{"compound": "BaSnS₃", "space_group": "Pnma, orthorhombic", "system": "(010) face, 5.9 Å thick", "method": "HSEsol", "calculated Eg [eV]": 2.85}
{"compound": "NaCl-type magnesium selenide", "measured": "MgSe (zinc blende, F-43m): band gap 4.05 eV (300 K)", "method": "DFT (PBEsol)", "calculated Eg [eV]": 1.76}
{"compound": "CaLa₂Ru", "space_group": "C2/m, monoclinic", "system": "(100) face, 12.6 Å thick", "method": "hybrid DFT (HSE06)", "calculated Eg [eV]": 0.00}
{"compound": "GdCuOSe", "space_group": "P4/nmm, tetragonal", "system": "(100) face, 5.8 Å thick", "method": "HISS", "calculated Eg [eV]": 1.54}
{"compound": "SrNi₂Ge", "space_group": "R3̄m, rhombohedral", "system": "(101̄0) face, 9.4 Å thick", "method": "hybrid DFT (HSE06)", "calculated Eg [eV]": 0.00}
{"compound": "Sc2PtSn", "system": "(110) film, about 9 Å thick (on the ordered crystal's own axes), with Zr for the outermost Sc", "method": "DFT (r2SCAN)", "calculated Eg [eV]": 0.00}
{"compound": "NbAu₄", "space_group": "I4/mmm, tetragonal", "method": "HSEsol", "calculated Eg [eV]": 0.00}
{"compound": "Ga2Al2P3As", "space_group": "P3m1", "system": "(11-20) surface, 3.9 Å film", "method": "hybrid DFT (HSE06)", "calculated Eg [eV]": 2.78}
{"compound": "TaPbS₂", "space_group": "Cmcm, orthorhombic", "measured": "TaPbS2 (P63/mmc): band gap 0 eV (a metal, no gap)", "method": "SG4", "calculated Eg [eV]": 0.00}
{"compound": "GaInSe3", "space_group": "Cmc21", "method": "r²SCAN+D3(BJ)", "calculated Eg [eV]": 1.40}
{"compound": "Ca2SnTe3", "space_group": "P-3m1", "system": "(11-20) surface, 13.4 Å film", "method": "HISS", "calculated Eg [eV]": 1.84}
{"compound": "orthorhombic barium vanadium sulfide", "system": "(110) face, 17.2 Å thick", "method": "HISS", "remark": "doubtful", "calculated Eg [eV]": 0.51}